Calculated properties

compound, space group, case, functional, remark, result, experiment
Cr₂Ti, Fd3̄m, "W_Ti, 1 in 8", DFT-PBEsol, -, "near-Fermi-level density of states (DOS, window half-width ≈ 0.4 eV) 0.661 states/eV per atom", -
AgAl₂Cu, P3m1, "Zn_Al (next to 3 Ag and 9 Al), 1 in 18", PET-MAD-S 1.6 (machine-learned potential), -, energy of substitution 0.10 eV, -
Ca₂Ge₃InIr₄, P4̄m2, "As_Ge (4-fold site), 16.7% As", DFT-r2SCAN, -, a-axis lattice constant 4.218 angstrom; lattice parameter c 10.52 angstrom; mean dopant-site bond length (CN = 4) 2.579 angstrom; ΔV/V (per-atom volumes) 0.149 %, -
Hg₃Se₂Te₂Zn, Pm, "S_Te (next to 4 Hg), 1 in 8", DFT-PBEsol, -, energy of substitution -0.39 eV, -
AuCuSn₂, P3̄m1, "neutral Va_Au (next to 2 Au and 6 Sn), 36-atom cell", DFT-r2SCAN, -, "near-Fermi-level density of states (DOS, window half-width ≈ 0.4 eV) 0.337 states/eV per atom", -
trisilver arsenate, P1̄, "neutral Va_O (site 3 of 4), 32-atom cell", evGW@r2SCAN, -, calculated largest gap near E_F 2.354 eV; calculated HOMO-LUMO gap 2.354 eV, "Ag3AsO4 (P-43n): optical gap = 1.55 eV (from a Tauc plot for direct transitions, at an unstated temperature, by diffuse reflectance, on a powder)"
Ba2Ti3Se8, C2/m, "(110) surface, 13.2 Å film", DFT-HSE06, -, electron affinity χ 3.38 eV, -
Mg₃Pb₄S₃Se₄, R3m, "neutral Va_Pb (site 1 of 4), 42-atom cell, from the pure elements", DFT-r2SCAN, -, formation energy 1.91 eV, -
La₂PtSn₂(010) surface, C2/m, 4.6 Å film, r2SCAN+rVV10, -, "near-Fermi-level density of states (DOS, window half-width ≈ 0.2 eV) 0.654 states/eV per atom", -
Al₆Ni₅Pt, P4/mmm, "neutral Va_Al (site 3 of 3), 48-atom cell", DFT-r2SCAN, -, "near-Fermi-level density of states (DOS, window half-width ≈ 0.4 eV) 0.434 states/eV per atom", -
S₅Sb₂Si₂Te, P1, -, HSEsol, -, optical absorption threshold at 10 per micron 2.050 eV; reflectance at 589 nm 39.42 %; refractive index at 589 nm 4.309; imaginary refractive index (589 nm) 0.519; refractive index at 193 nm 1.802; imaginary refractive index (193 nm) 1.792, -
ScZr4Cu, P4/mmm, -, DFT (LDA), doubtful: it includes the strain energy of another functional's geometry, formation energy per atom -0.03 eV atom⁻¹, -